DFT results

Calculations on BiBr3 in C2/m, no. 12 with r²SCAN+D4 yield a magnetic moment per atom of 0.00 μB per atom.
Calculations on Bi3ReO8 in I213, no. 199 with r2SCAN meta-GGA yield a mean atomic volume of 16.2 A^3/atom.
With r2SCAN meta-GGA, we obtain for AlB2-type MoB2 an enthalpy of formation of -0.28 eV/atom. In the lab, it shows a formation enthalpy of -96.3 kJ/mol (hexagonal, 298 K).
Calculations on Fe3Pd2CuSb3 in Pm with r2SCAN meta-GGA yield a volumetric mass density of 8.95 g/cm^3, an energy relative to the most stable decomposition products of 232 meV/atom, a cohesive energy per atom of 3.73 eV/atom and a N(E_F) of 0.40 per eV per atom.
With r2SCAN meta-GGA, we obtain for the (011) surface of Tb3Cu4Sn4 in Immm a r2SCAN molecular adsorption energy of CH4 of -0.30 eV.
With PBEsol, we obtain for SiC: 4H-SiC with 4 C added and 1 Si removed, in charge state −2, structure ee6731 a net change in energy since the start of 0.16 eV.
Calculations on K2Au2ZrTe4 in C2 with r²SCAN+rVV10 yield a volumetric mass density of 5.86 g/cm^3, an energy relative to the most stable decomposition products of 173 meV/atom and a cohesive energy per atom of 3.51 eV/atom.
Calculations on the (1 0 1) surface of InCl in P4/nmm, no. 129 with r²SCAN+rVV10 yield an E_surf of 0.23 J/m2.
Calculations on AcCuO2 in R-3m, no. 166 with r2SCAN meta-GGA yield a mean atomic volume of 19.8 A^3/atom.
Calculations on GaP (dopant: Mg, dopant density: 1.2×10¹⁵/cm³, applied strain: +0.52%) with effective-mass theory with HSE06 parameters and dopant level yield a binding energy E_b of 44.3 meV.
With r²SCAN+rVV10, we obtain for the (0 0 1) surface of MgIn2O2Cl4 in C2/m, no. 12 (against: CdTe) an IP from the functional used for the slab of 8.32 eV and an electron affinity calculated with the slab's functional of 4.50 eV.
Calculations on BaCdGeS4 in Ama2, no. 40 (ion: Mn2+) with a hybrid's calculation of manganese's light (HSE06 ΔSCF on r²SCAN+U's structure, scaled to measurement) yield a luminescence energy of divalent manganese of 1.83 eV.
Calculations on Ca2H2Te in P-3m1 with HSE06 hybrid DFT yield a theoretical direct gap E_g^dir of 2.77 eV.
With PBE electron-phonon scattering with PBE bands corrected to HSE06, in an energy-diffusion equation, we obtain for 14 µm of 3C-C, doped to 2e15 cm⁻³ a drift velocity of electrons at breakdown of 1.79 10⁷ cm/s.
With PBEsol, we obtain for Si: the Si(001) surface with 1 B, 1 P and 1 H added, and 1 Si removed, structure e5a995 a net change in energy since the start of -0.97 eV.
With r²SCAN+rVV10, we obtain for AlZrTe in P4/nmm, no. 129 a magnetic moment per atom of 0.00 μB per atom.